Simulation summary

hexagonal LiSrAs (P6_3/mmc, #194) by r2SCAN+rVV10 → density 4.00 g/cm³, energy above competing phases -68 meV/atom, cohesive energy 3.42 eV/atom
rhombohedral Lu2SeF4 (R-3m, #166) by r2SCANh → calculated least direct gap 4.66 eV, density 8.81 g/cm³
B2 YCd (Pm-3m, #221) by r2SCAN → magnetic moment 0.00 μB per atom
K2Se2 (P-62m) by DD-r2SCANH with spin-orbit coupling → calculated band gap 2.73 eV
tetragonal Tl2ZnCl4 (I-42m, #121) by r2SCAN → magnetic moment 0.00 μB per atom
orthorhombic TlHgCl3 (Pnma, #62) by r2SCAN+rVV10 → density 6.11 g/cm³, energy above competing phases 25 meV/atom, cohesive energy 2.40 eV/atom
rhombohedral perovskite CsGeI3, start: r²SCAN by GW (G0W0 from r2SCAN) → calculated band gap 1.43 eV; vs measured: band gap 1.6 eV
CrAsO3 (R-3) by r2SCAN+rVV10 → magnetic moment 0.00 μB per atom
orthorhombic SmAuAs2 (Pnma, #62) by PBEsol with Hubbard-I f levels → calculated gap in the Hubbard-I limit, where it is zero or a 4f level sets it 0.0 eV
rhombohedral LiMg2IO6 (R3, #146) by PBE → density 4.11 g/cm³, cohesive energy 4.06 eV/atom
orthorhombic Al2B2P2O11 (Imm2, #44) by PBE → formation energy -2.51 eV per atom
trigonal PbO2 (P-3m1, #164), NSP calculation by r2SCAN → density 8.73 g/cm³, cohesive energy 3.65 eV/atom; vs measured: PbO2 (P42/mnm): density 9.4 g/cm³ (298 K), cohesive energy 970.7 kJ/mol (298.15 K, atomisation enthalpy at 298 K)
LaIr3In4 (P4/mmm) by r2SCAN → volume 21.9 Å³ per atom
LiCrMoCl7 (P2/c) by r2SCAN → density 2.46 g/cm³, energy above competing phases 13 meV/atom, cohesive energy 3.48 eV/atom
orthorhombic KTaS3 (Cmc2_1, #36) by r2SCAN+rVV10 → magnetic moment 0.00 μB per atom
LaNdSiS (I-4m2) by r2SCAN+rVV10 → formation energy -1.62 eV per atom
orthorhombic LuNiGe3 (Cmmm, #65) by r2SCAN → volume 17.3 Å³ per atom
Ra2HgBr6 (Fm-3m) by r2SCAN+rVV10 → volume 32.4 Å³ per atom
tetragonal Mg2NiH4 (P-42m, #111) by r2SCAN → volume 9.1 Å³ per atom; vs measured: Mg2NiH4 (C2/m): volume 9.81 Å³/atom (diffraction)
MgPtPb (Pnma) by r2SCAN → formation energy -0.44 eV per atom
triclinic Mn3CrO8 (P1, #1) by r2SCAN+U → density 4.73 g/cm³
tetragonal LiCoSe2 (I-42d, #122) by r2SCAN+rVV10 → volume 21.6 Å³ per atom
CoFeAlO4 (Imma) by PBE+U → magnetic moment 0.00 μB per atom; vs measured: CoFeAlO4 (spinel, Fd-3m): saturation moment per atom 0.133 μB (0 K)
rocksaline MgWN2 by PBE → density 9.73 g/cm³, cohesive energy 5.92 eV/atom
triclinic AgHg(SeO4)2 (P-1, #2) by r2SCAN → density 5.83 g/cm³, cohesive energy 3.12 eV/atom
cubic YAlF6 (Fm-3m, #225) by r2SCAN → density 3.04 g/cm³, energy above competing phases 43 meV/atom, cohesive energy 5.76 eV/atom
Sr2CoTcO6 (P-1) by r2SCAN+U → largest atomic moment 2.62 μB, magnetisation 0.00 T, lead of parallel spins over the best other order -5.8 meV per magnetic atom
LiFeZnP2 (P-4m2) by r2SCAN → formation energy -0.34 eV per atom
tetragonal CuSeO3 (P4/nmm, #129) by r2SCAN+rVV10 → density 4.41 g/cm³, cohesive energy 3.46 eV/atom, states at Fermi level 0.221 per eV per atom
orthorhombic Ta4RhB4 (Immm, #71) by PBE → formation energy -0.74 eV per atom
rhombohedral Fe8O9 (R-3, #148) by r2SCAN+U → formation energy -1.49 eV per atom
monoclinic PrRuSi2 (P2_1/m, #11) by PBE (remark: 4f moments left out) → magnetic moment 0.00 μB per atom